- Sn₃Ge₃Si₂ (space group P3m1), Sn_Si⁰ (next to 1 Ge and 3 Sn), 32-atom supercell, referenced to the pure elements: MACE-MPA-0 (machine-learned potential) E_f 0.09 eV
- BeTiB (space group P-6m2), Vac_Ti⁰, 24-atom supercell, referenced to the pure elements: PW91 (remark: doubtful: it includes the strain energy of another functional's geometry) E_f 5.49 eV
- Heusler Co2MnSi (space group Fm-3m), (110) surface, 5.9 Å film: DFT (PBE) DOS within ~0.2 eV of E_F 0.834 states/eV per atom, spin polarisation in the vicinity of the Fermi level 9.01 %, maximum local spin moment 3.319 Bohr magnetons
- Co₅Pt (space group P2/m), (001) facet, 12.2 Å thick film: DFT (PBEsol) γ_surf 2.70 J/m2
- Sn₂GeSiO₈ (space group Cmmm), Hᵢ⁰, 24-atom supercell, referenced to the pure elements: DFT (PBEsol) (remark: doubtful: it includes the strain energy of another functional's geometry) E_f 0.60 eV
- CsK₃Cl₄ (space group Pm-3m): revTPSS calculated largest energy gap near the Fermi level 5.060 eV, calculated energy separation between the highest filled and lowest empty states 5.060 eV
- B20 RuSi, (001) facet, 16.6 Å thick film: PBE0 calculated energy band gap 0.00 eV; vs measured: bulk RuSi (P213): band gap 0.31 eV (activated resistivity)
- CdHgSSe (space group R3m), Hᵢ⁰, 28-site supercell: DFT-LDA maximum host-atom displacement 0.650 Å